## Ti$_{2}$Tc$_{3}$Mn in No. 63
PBE results
magnetization M: 0.0 μB/atom

## ReTi2WS8 in P-6m2, +1.6% biaxial strain in the (0001) plane
PBE+D3(BJ) results
remark: doubtful: the cells may be in different spin or electronic states, so their differences needn't come from the stated change
largest atomic spin magnetic moment: 0.056 μ_B
strain energy: 5.651 meV atom⁻¹

## Pb2BiTaO6 in R-3, +2% uniaxial strain along [11-20]
MACE-MPA-0 (machine-learned potential) results
strain energy: 1.552 meV atom⁻¹
uniaxial normal stress (compression negative): 1.635 GPa

## wurtzite zinc(II) selenide
LDA results
volume per atom: 22 A^3/atom
experiment: volume = 22.39 Å³/atom (diffraction)

## Ga$_{3}$InP$_{3}$Sb in No. 25
GFN1-xTB (tight binding) results
volume per atom: 25 A^3/atom

## Sn3SeTe2 in P-3m1, -0.75% biaxial strain in the (0001) plane
WC results
strain energy: 0.793 meV atom⁻¹
avg. in-plane stress (+ = tension): -0.567 GPa

## WMoS$_{4}$, nanosheet, +0.5% in-plane biaxial strain
LDA results
electron affinity (EA): 4.2 eV

## NbIr in Pmma
PBE results
density of states within about 0.2 eV of the Fermi energy: 1.005 states/eV per atom
mean Fermi speed: 4.096 10⁵ m/s

## α-elemental tin in No. 227
PBE results
volume per atom: 37 A^3/atom
experiment: volume = 34.19 Å³/atom (diffraction)

## Ni5AgSn2 in Amm2
PBE results
density of states within about 0.2 eV of the Fermi energy: 0.614 states/eV per atom

## NiAs-type manganese monoantimonide
PBE results
volume per atom: 20 A^3/atom
experiment: volume = 21.26 Å³/atom (diffraction)

## copper silver sulfide in No. 63, (100) biaxial strain, ε = +2.25%
PBEsol results
longest Ag–neighbour distance in the first coordination sphere: 2.418 Å